Formula  Symmetry  Case  Functional  Remark  Result  observed
Li₂NbO₆Ta  R3  under an applied pressure of 2 GPa  LDA  -  average ε_∞ 5.386; directionally averaged long-wavelength refractive index 2.321; n_e − n_o 0.009  -
marcasite-type OsP₂  Pnnm  uniaxially strained by +2% along [100]  PBEsol  doubtful  average ε_∞ 18.11; directionally averaged long-wavelength refractive index 4.256  -
Al₂N₄ScY  Pmm2  -  PBE  doubtful  average ε_∞ 8.199  -
2H-AlCuO₂  -  -  PBE  -  average ε_∞ 5.669  AlCuO2 (R-3m): electronic permittivity 3.6 (single crystal, along c, refractive index from interference fringes)
O₃PbSi  Pm-3m  biaxially strained by +0.8% in the (111) plane  PBE+D3(BJ)  -  average ε_∞ 5.889; directionally averaged long-wavelength refractive index 2.427; n_e − n_o 0.001  unstrained O3PbSi (alamosite, P2/c): size of the birefringence 0.021 (single crystal, at 589 nm); unstrained O3PbSi (monoclinic): refractive index 1.961 (at 589 nm, anisotropic crystal)
3C-CSi  -  under biaxial strain of +4.5% in the (001) plane, other dimensions fixed  PBE+D3  -  average ε_∞ 7.255; directionally averaged long-wavelength refractive index 2.693; n_e − n_o -0.041  unstrained CSi (3C, F-43m): electronic permittivity 6.52 (300 K), refractive index 2.7 (300 K); unstrained CSi (6-layer polytype, P63mc): size of the birefringence 0.043 (at 589 nm, Thibault's sodium-light value)
O₄TiZr  I-4m2  -  PBEsol  -  average ε_∞ 5.622  -
wurtzite AlN  P63mc  -  PBE  -  average ε_∞ 4.509; directionally averaged long-wavelength refractive index 2.123; n_e − n_o 0.054  electronic permittivity 4.6, refractive index 2.15 (wurtzite, 300 K, infrared)
Tl3Br2I  P-6m2  -  AM05  -  average ε_∞ 5.476; directionally averaged long-wavelength refractive index 2.340  -
2H-AlP  -  ε = +3% along [11-20], all other strain components zero  r2SCAN  -  average ε_∞ 7.408  unstrained AlP (F-43m): electronic permittivity 7.54
InN₂Sc  P4/mmm  -  PBEsol  doubtful  average ε_∞ 10.49  -
AlAsGaP  Pmc2₁  under an applied pressure of 1.5 GPa  PBEsol  doubtful  average ε_∞ 10.16; directionally averaged long-wavelength refractive index 3.188  -
Y2ScInN4  R3m  -4.5% biaxial strain in the (0001) plane  PBEsol  doubtful  average ε_∞ 11.59; directionally averaged long-wavelength refractive index 3.404  -
cubic SrSnO3  Pm-3m  +2% uniaxial strain along [001]  PBE  -  average ε_∞ 4.508; directionally averaged long-wavelength refractive index 2.123  -
Al₂As₂GaSb  I-4m2  under an applied pressure of 2 GPa  PBE  doubtful  average ε_∞ 12.18; directionally averaged long-wavelength refractive index 3.489  -
TiO2  P42/nmc  -  PBE  -  average ε_∞ 7.862; directionally averaged long-wavelength refractive index 2.804; n_e − n_o -0.479  TiO2 (phase not stated): refractive index 2.71 (average index); TiO2 (rutile, P42/mnm): electronic permittivity 7.37 (weighted mean over directions), size of the birefringence 0.287 (at 589 nm)
AsIn₆P₅  P3m1  -  r2SCAN  doubtful  average ε_∞ 10.04  -
AlGaN₃Sc  I4mm  biaxially strained by -3% in the (001) plane  PBEsol  doubtful  average ε_∞ 12.66; directionally averaged long-wavelength refractive index 3.559  -
KLaO₆Sn₂  P4/mmm  -  PBE  -  average ε_∞ 4.745; directionally averaged long-wavelength refractive index 2.178  -
C₅Si₄Sn  I-4m2  [100]–[001] shear strain: +3.6%  PBE  doubtful  average ε_∞ 7.631; directionally averaged long-wavelength refractive index 2.763  -
Hf₂O₆Th  P-31m  -  PBEsol  -  average ε_∞ 4.566; directionally averaged long-wavelength refractive index 2.137; n_e − n_o -0.120  -
B4 MgO  -  [11-20]–[1-100] shear strain: +4.5%  PBE+D3  -  average ε_∞ 3.013; directionally averaged long-wavelength refractive index 1.736  unstrained MgO (Fm-3m): refractive index 1.74 (mean index); unstrained MgO (NaCl type, Fm-3m): electronic permittivity 3
CsCl-type CsI  -  -  LDA  -  average ε_∞ 3.707; directionally averaged long-wavelength refractive index 1.925; n_e − n_o 0.000  electronic permittivity 3.09 (low temperature), refractive index 1.84 (at 420 nm, Na-activated scintillator)
AlGa₂N₆Sc₃  Cm  under biaxial strain of +1.6% in the (100) plane, other dimensions fixed  r2SCAN  -  average ε_∞ 5.917; directionally averaged long-wavelength refractive index 2.432  -
MgO₄Zn₃  P3m1  -  PBE  doubtful  average ε_∞ 4.431  -
CdHg₂Te₃  C2  uniaxially strained by +3% along [100]  r2SCAN  doubtful  average ε_∞ 10.66; directionally averaged long-wavelength refractive index 3.265  -
O₄SnTi  Cmmm  -  PBEsol  -  average ε_∞ 5.802; directionally averaged long-wavelength refractive index 2.409  -
Hg₂Se₃Zn  C2  -  PBE  doubtful  average ε_∞ 8.659; directionally averaged long-wavelength refractive index 2.943  -
AgAlTe₂  I-42d  uniaxially strained by +3% along [100]  LDA  doubtful  average ε_∞ 9.296; directionally averaged long-wavelength refractive index 3.049  -
AgCsO  Cmcm  -  PBEsol  -  average ε_∞ 3.780; directionally averaged long-wavelength refractive index 1.944  -
2H-Se₂W  P6₃/mmc  biaxially strained by +2.4% in the (0001) plane  PBE+D3(BJ)  doubtful  average ε_∞ 13.35  -
Ga₂Te₅  I4/m  -  r2SCAN+D4  doubtful  average ε_∞ 12.85; directionally averaged long-wavelength refractive index 3.585  -